Computed values

[HISS+SOC] orthorhombic Cu2LiCsBr4 (001) (I222, orthorhombic), 13.5 Å thick: calculated min. direct gap = 4.497 eV
[HSE06 hybrid DFT] orthorhombic Ag2SiSe3 (100) (Cmc2_1, orthorhombic), 12.0 Å thick: calculated min. direct gap = 2.187 eV
[HSE06 hybrid DFT] Pb3CdSnS5 (R3m), (11-20) surface, 4.1 Å film: calculated min. direct gap = 2.526 eV
[HSEsol] ZnBeS2, (010)-cut slab, approximately 7 Å thick, {110} in cubic notation, with tellurium replacing the outermost sulfur: calculated min. direct gap = 2.859 eV
[HISS] orthorhombic CdCu2GeSe4: calculated min. direct gap = 1.448 eV [expt.: band gap 1.2 eV (orthorhombic)]
[HSE06 hybrid DFT] KNa2P, (110) film, about 8 Å thick (on the ordered crystal's own axes), with Li for the outermost Na: calculated min. direct gap = 0.804 eV
[HISS] monoclinic BeRbI3 (001) (C2/m, monoclinic), 6.0 Å thick: calculated min. direct gap = 5.460 eV
[DFT (PBEsol)] monoclinic In4S3Se3 (100) (C2, monoclinic), 14.7 Å thick: calculated min. direct gap = 0.481 eV
[HSE06 hybrid DFT] cubic RaO (Fm-3m, cubic): calculated min. direct gap = 3.125 eV
[HISS] monoclinic GaInSe3 (010) (Cc, monoclinic), 6.0 Å thick: calculated min. direct gap = 2.799 eV
[DFT-LDA] monoclinic Zr4S7Se (Cm, monoclinic), 2D slab, 3L: calculated min. direct gap = 0.809 eV
[HSE06 hybrid DFT] monoclinic SnCsSb (010) (C2/m, monoclinic), 8.9 Å thick: calculated min. direct gap = 0.855 eV
[HSE06 hybrid DFT] orthorhombic Pb3TeO4I2 (010) (Amm2, orthorhombic), 5.7 Å thick: calculated min. direct gap = 3.022 eV
[MS1] Zr3Ti2S10 (C2/m), sheet, 2 layers: calculated min. direct gap = 0.979 eV
[HSE06 hybrid DFT] tetragonal Hg3BeS4 (100) (I-42m, tetragonal), 11.2 Å thick: calculated min. direct gap = 1.665 eV
[HSE06 hybrid DFT] monoclinic InCuSTe (010) (Cc, monoclinic), 8.2 Å thick: calculated min. direct gap = 1.779 eV
[HISS] monoclinic AlSc4YN6 (100) (C2/m, monoclinic), 4.7 Å thick (remark: doubtful: the cell's symmetry or starting geometry may have kept it from a lower structure): calculated min. direct gap = 0.277 eV
[HSE06 hybrid DFT] Pb3Sn2Se5, (010) film, about 9 Å thick ({100} on the underlying cubic axes), with Mg for the outermost Sn: calculated min. direct gap = 0.896 eV
[SCAN+rVV10] CsK2At3 (P-3m1), (10-10) surface, 18.1 Å film: calculated min. direct gap = 2.647 eV
[DFT (PBEsol)] Li2BaGeO4 (I-42m), (100) surface, 10.8 Å film: calculated min. direct gap = 3.100 eV
[TASK] trigonal Be2LiNaAs2 (11-20) (P-3m1, trigonal), 5.7 Å thick: calculated min. direct gap = 2.515 eV
[HSE06 hybrid DFT] orthorhombic ZnMgO2 (Pna2_1, orthorhombic): calculated min. direct gap = 3.878 eV [expt.: ZnMgO2 (alloy, P63mc): band gap 4.5 eV (film)]
[HSEsol] InScS2, (11-20)-cut slab, about 7 Å thick, orientation given in the ordered crystal's axes, with oxygen in place of the outermost sulfur: calculated min. direct gap = 2.100 eV
[HSE06+D3] monoclinic MoWS2Se2 (C2/m, monoclinic), 2D slab, thickness 1 layer: calculated min. direct gap = 2.206 eV [expt.: MoWS2Se2 (alloy, P63/mmc): optical gap 1.74 eV (nanostructure, UV-Vis absorbance)]